At the r2SCAN level, Cu1 I1 O2 Sr2 (#166) (-0.8% (0001) biaxial strain) shows a cell volume per atom of 23.8 Å3/atom. According to MACE-MPA-0 (machine-learned potential), C4 Mo1 Si1 Ta2 (#156) has an incompressibility of 177 GPa. According to HSE03, chalcopyrite AgAlSe2 (#122) (-1% uniaxial strain parallel to [001]) has a calculated Eg^dir of 2.130 eV and a median of the optical transition energies of 6.264 eV. In the lab, unstrained AgAlSe2 (I-42d) shows a band gap of 2.5 eV. According to DSH, CHN (#107) has a calculated Eg^dir of 11.65 eV. At the r2SCAN level, Bi1 In4 Te3 (#139) shows a mean density of states in a window of roughly ±0.2 eV centred on EF of 0.361 states/eV per atom. At the PBEsol level, Cl6 Hf1 K1 Rb1 (#82) shows a wavenumber of the lowest-lying optical phonon at the Brillouin zone centre (negative if imaginary) of 21.79 cm⁻¹, an average high-frequency dielectric constant of 2.948, an orientationally averaged refractive index in the long-wavelength limit of 1.717 and a refractive index difference ne − no of -0.002. According to PBEsol, In1 La1 S2 (#166) (under 1.5 GPa pressure) has a calculated band-gap energy of 1.04 eV. At the GFN1-xTB (tight binding) level, As1 In2 P1 (#74) shows a relative energy E_rel (reference: P4/nmm ordering) of -18.87 meV per atom.